Simulation summary

According to HSEsol, the (110) facet of Co6CuNi3 (Amm2) (7.6 Å film) has a calculated band gap of 0.00 eV. At the OFR2 level, CrMoN4Ti2 (P3m1) (remark: doubtful: it includes the strain energy of another functional's geometry) shows an energy of formation of -1.14 eV/atom. At the DFT-PBEsol level, Ge incorporated on the As sublattice (GeAs) (next to 1 Cs, 3 K and 7 Rb) in As2CsK2Rb3 (P3m1) (1 in 8) shows a substitution energy of 1.89 eV. At the r²SCAN+SOC level, the (100) facet of Ru2Si2Zr (I4/mmm) (6.1 Å film) shows a work function of 4.63 eV. According to MACE-MPA-0 (machine-learned potential), HfSiO4 (I41/amd) has a volume of 11.0 Å³/atom. Measurements on it find a volume of 10.73 Å³/atom (diffraction). At the hybrid DFT (HSE06) level, Ge incorporated on the In sublattice (GeIn) (site 2 of 3) in ordered In0.375Ga0.625N (Cm) (1 in 6) shows a calculated widest gap near the Fermi level of 1.842 eV and a calculated gap between filled and empty levels of 0.000 eV. According to TM, ordered NbTe1.5Se1.5 (Pm) (remark: doubtful: it includes the strain energy of another functional's geometry) has an energy of mixing from NbTe3 and NbSe3 in the P21/m structure of 13.15 meV/atom. According to AM05, GeIn2La3 (P-3m1) (remark: doubtful: it includes the strain energy of another functional's geometry) has an energy of formation of -0.57 eV/atom. According to DFT-PBEsol, Mn3S4Sc (Pm-3m) (remark: not the ground state) has a volume of 16.1 Å³/atom. At the hybrid DFT (HSE06) level, AgBr3Cl3KRe (P1) shows an energy of formation of -0.94 eV/atom. According to DFT (r2SCAN), the neutral Ti vacancy (VTi) (site 1 of 3) in NbRu6Ta2Ti3 (P4mm) (24-atom cell, from the pure elements) has a defect formation energy of 2.18 eV. At the GFN1-xTB (tight binding) level, Ge4PbSi10Sn (Amm2) shows a bulk modulus of 74 GPa. At the rVV10 level, hexagonal N3W2 shows a density of states within about 0.4 eV of the Fermi level of 0.405 states/eV per atom. According to DFT-PBEsol, AlGaOSc6 (F-43m) has an energy of formation of -0.99 eV/atom. According to DFT-PBEsol, the neutral Au vacancy (VAu) (next to 8 Au and 4 Zn) in Ag4Au5Zn4 (P-1) (26-atom cell) has a density of states within about 0.4 eV of the Fermi level of 0.309 states/eV per atom. According to hybrid DFT (HSE06), the (010) facet of Sb5SeY6 (C2/m) (19.2 Å film) has a density of states within about 0.2 eV of the Fermi level of 0.226 states/eV per atom.